DFT results

PBEsol run on rhombohedral Ga3InN4 (R-3m, No. 166), external pressure of 20 GPa finished: calculated minimum direct band gap = 1.030 eV [experiment: In0.25Ga0.75N (alloy, wurtzite, P63mc): band gap 2.71 eV (film, spectroscopic ellipsometry)]
HSE06 run on Al2PSb (R3m), -1% biaxial strain in the (0001) plane finished: calculated minimum direct band gap = 1.126 eV
PBEsol run on baddeleyite-type NNbO, +1.5% (001) biaxial strain finished: calculated minimum direct band gap = 1.642 eV [experiment: NNbO (P21/c): band gap 2.1 eV (film)]
RPBE run on wurtzite gallium mononitride (P63mc, No. 186) finished: calculated minimum direct band gap = 2.165 eV [experiment: band gap 3.44 eV (2H, direct)]
HSE06@PBE run on HgAlInO2Se2 (C2) finished: calculated minimum direct band gap = 2.033 eV
LDA run on rhombohedral N2NaTa (R-3m, No. 166), +4.5% biaxial strain parallel to (0001), zero out-of-plane strain finished: calculated minimum direct band gap = 1.654 eV
LDA run on wurtzite CdTe (P63mc), -3% biaxial strain in the (0001) plane finished: calculated minimum direct band gap = 0.656 eV [experiment: CdTe (P63mc): band gap 1.47 eV (film, UV-Vis absorption)]
LDA run on O6SSn3, isolated sheet finished: calculated minimum direct band gap = 2.315 eV
rev-vdW-DF2 run on WMoTe4 (Cm), +0.8% uniaxial strain along [010] finished: calculated minimum direct band gap = 1.009 eV
PBE run on monoclinic Cs2F4I2Pd (C2/m, No. 12), -0.5% [010] uniaxial strain (remark: doubtful: the cell may not be fully relaxed) finished: calculated minimum direct band gap = 0.641 eV
PBE run on YScInN3 (I4mm), +1.5% biaxial strain in the (110) plane finished: calculated minimum direct band gap = 0.682 eV
HSE06 run on orthorhombic BiKO6Ti2 (Amm2, No. 38) finished: calculated minimum direct band gap = 4.358 eV [experiment: K0.5Bi0.5TiO3 (alloy, P4mm): optical gap 3.01 eV (ceramic, direct-gap Tauc plot, UV-visible Tauc plot)]
r²SCAN run on tetragonal BST 50/50 (BaSrTi2O6) (P4/mmm, No. 123), +1.2% [100] uniaxial strain finished: calculated minimum direct band gap = 2.257 eV [experiment: BaSrTi2O6 (alloy, Pm-3m): smallest direct gap 3.96 eV (film, optical transmittance)]
HSE06@PBE run on SnGeSb4Se8 (P1) (remark: doubtful: the step to a band edge, which was taken from another method's bands, may not hold here) finished: calculated minimum direct band gap = 0.503 eV
HSE06@PBE run on tetragonal O5WZr (I4mm, No. 107) finished: calculated minimum direct band gap = 3.183 eV
HSE06@PBE run on tetragonal Cd2S3Zn (I-4m2, No. 119), -3% (001) biaxial strain finished: calculated minimum direct band gap = 2.173 eV
r²SCAN run on rhombohedral Ge2Si2Sn (R3m, No. 160), external pressure of 1 GPa finished: calculated minimum direct band gap = 0.208 eV
GFN1-xTB (tight binding) run on cubic C4Ge3Si (P-43m, No. 215), +1.5% (111) biaxial strain finished: calculated minimum direct band gap = 2.868 eV
PBEsol run on orthorhombic ClIn2Sb (Pmn21, No. 31), +1% [010] uniaxial strain finished: calculated minimum direct band gap = 0.455 eV
HSE06@PBE run on orthorhombic Ba2BiO6Ta (Pmm2, No. 25), +2% [001] uniaxial strain finished: calculated minimum direct band gap = 3.401 eV [experiment: Ba2BiO6Ta (R-3): band gap 3.2 eV (film, 40 nm, optical absorption)]
GW (G0W0 from PBE) run on AlTaO4 (P-4m2) finished: calculated minimum direct band gap = 4.710 eV
mBJ run on CuAu-ordered AsGa2P, +1% [001] uniaxial strain finished: calculated minimum direct band gap = 2.090 eV [experiment: GaP0.5As0.5 (alloy, F-43m): smallest direct gap 2.04 eV (polycrystal, 1e+17 carriers per cm³, 300 K, electroreflectance)]
r²SCAN run on YAl3N4 (P3m1) finished: calculated minimum direct band gap = 2.978 eV
PBE run on Sr2BiTaO6 (Amm2), at 3 GPa finished: calculated minimum direct band gap = 1.808 eV